Measurements on bulk NaCl (Fm-3m) find a band gap of 8.5 eV. Within PBE, the (110) facet of NaCl (sodium chloride) (thickness t = 10.1 Å) is found to have a calculated direct band gap of 4.252 eV.
Within rev-vdW-DF2, the (010) facet of orthorhombic V2NbTa2C5 in Immm (thickness t = 8.8 Å) (remark: doubtful: it includes the strain energy of another functional's geometry) is found to have a surface energy of 1.78 J m-2.
Within PBE+D3, tetragonal ordered Mg0.2Hg0.8S in I-4m2 is found to have an average electron effective mass of 0.05 m0.
Within PBEsol, Fe2CoNiB4 in Pm is found to have a lattice parameter a of 3.940 Å, a b of 2.986 Å, a cell parameter along the c axis of 5.208 Å and a conventional unit-cell parameter β of 90.85 °.
Sr3CaPb12 in Im-3m was studied in PBEsol (remark: doubtful), where its density of electronic states g(E) within roughly 0.4 eV on either side of the Fermi level equals 0.462 states/eV per atom.
A sheet of rhombohedral ordered InSe0.5S0.5 in R3m (number of layers: 2) was studied in HSE06@PBE, where its calculated band gap equals 1.85 eV.
Within MACE-MPA-0+D3(BJ) (machine-learned potential), a neutral Ge vacancy in Ge3N4 in I-43d (28-atom cell, Ge-rich) is found to have a formation energy E_f of 8.19 eV.
A15 V3Si in Pm-3n was studied in PBE (remark: doubtful), where its density of electronic states g(E) within roughly 0.4 eV on either side of the Fermi level equals 1.177 states/eV per atom.
Within SevenNet-0 (machine-learned potential), monoclinic BaSrF2I2 in P21/m is found to have a formation energy of -2.91 eV per atom.
In experiments on SnO2 (P42/mnm), the ionisation energy is 7.9 eV. Within r²SCAN, the (100) facet of scrutinyite-type tin dioxide (thickness t = 4.7 Å) is found to have an ionization potential of 8.24 eV.
tetragonal HfZrSiGeO8 in I-4m2 was studied in SevenNet-l3i5 (machine-learned potential), where its elastic-constant Debye temperature T_D equals 562.0 K.
As measured, Ga2O3 (R-3c) has a = 4.979, c = 13.429 Å (α (corundum type), 297 K, X-ray diffraction). alpha-Ga2O3 in R-3c was studied in r²SCAN, where its lattice parameter a equals 4.985 Å and its cell parameter along the c axis equals 13.44 Å.
orthorhombic TiIrSi2 in Pmn21 was studied in PBEsol (remark: doubtful: it includes the strain energy of another functional's geometry), where its formation energy equals -0.65 eV per atom.
Within PBE, the (110) facet of cubic Ru2CoSn in Fm-3m (thickness t = 8.8 Å) is found to have a density of electronic states g(E) within roughly 0.2 eV on either side of the Fermi level of 1.602 states/eV per atom, a degree of spin polarisation around E_F of -26.74 % and a largest on-site spin moment of 1.915 Bohr magnetons.
As measured, W2C (Pbcn) has a = 4.719, b = 6.017, c = 5.181 Å (single crystal, single-crystal X-ray diffraction, on the paper's own axes). Within PBEsol, orthorhombic ditungsten carbide is found to have a lattice parameter a of 4.716 Å, a b of 6.040 Å and a cell parameter along the c axis of 5.181 Å.
The (11-20) facet of trigonal Al2GaP2As in P3m1 (thickness t = 3.9 Å) was studied in PET-OMat-S+D3(BJ) (machine-learned potential), where its surface energy equals 0.86 J m-2.
Within HSEsol, CuAu-ordered Al0.5Ga0.5As in P-4m2 is found to have a calculated band gap of 1.62 eV.
Within PBE, a sheet of PtSSe (remark: doubtful) is found to have a conduction band minimum below the vacuum level of 4.03 eV.
Cu3NbSe2S2 in Cmm2 was studied in r²SCAN+D3(BJ)-ATM, where its average electronic part of the relative permittivity equals 6.729 and its long-wavelength index of refraction (isotropic average) equals 2.594.
Within PBE, a (101) film of TiSb2 (about 11 Å thick) is found to have an electron work function of 4.05 eV.
Within PBEsol+U, cubic perovskite KMnF3 in Pm-3m is found to have a magnetization M of 1.00 μB/atom.
The neutral point defect Vac_Zr in Cr3Si-type Zr3Hg (32-atom cell, Hg-rich growth conditions) was studied in PBEsol, where its formation energy E_f equals 2.31 eV.
Within PET-OMAD-S+D3(BJ) (machine-learned potential), the (100) facet of tetragonal B2Te5 in I4/m (thickness t = 7.6 Å) is found to have a surface energy of 0.57 J m-2.
Within PBE, the (110) facet of tetragonal ordered Ge0.5Si0.5O2 in I41md (thickness t = 6.5 Å) is found to have a calculated band gap of 2.83 eV.
In the lab, GaSe (R3m) shows a band gap of 3.5 eV (film, doped, 1 layer, 77 K, Scanning tunnelling spectroscopy). A sheet of 3R-gallium selenide (thickness 1 layer) was studied in r²SCAN+D4, where its calculated direct band gap equals 2.660 eV.
The (110) facet of full-Heusler TiRu2Al (thickness t = 4.3 Å) was studied in PBEsol, where its electron work function equals 4.70 eV.
Within PBEsol, the neutral point defect Cu_Ga in 2H-copper gallium oxide (32-atom simulation cell, with respect to the elemental phases) is found to have a formation energy E_f of 3.43 eV.
Within PBEsol, Ca substituting for Na in NaLi2H3 in P-3m1 (1 in 9) is found to have a lattice parameter a of 3.069 Å, a cell parameter along the c axis of 7.444 Å, an average distance from the impurity site to the 6 nearest atoms of 2.273 Å and a volumetric strain based on volume per atom of 2.221 %.
The (100) surface of Al3N2P in Imm2 (10.0 Å film) was studied in PBE, where its surface energy equals 1.07 J m-2.
trigonal Si2CGe in P3m1 was studied in LDA (remark: doubtful), where its density of electronic states g(E) within roughly 0.4 eV on either side of the Fermi level equals 0.147 states/eV per atom.
Within r²SCAN, a neutral Ge-on-Pt antisite (site 3 of 5) in Pt7PdGeSi7 in Pm (32-atom cell) is found to have a density of electronic states g(E) within roughly 0.4 eV on either side of the Fermi level of 0.269 states/eV per atom.
Within HSEsol, orthorhombic In3Al3P2As4 in C222 is found to have a calculated band gap of 1.48 eV.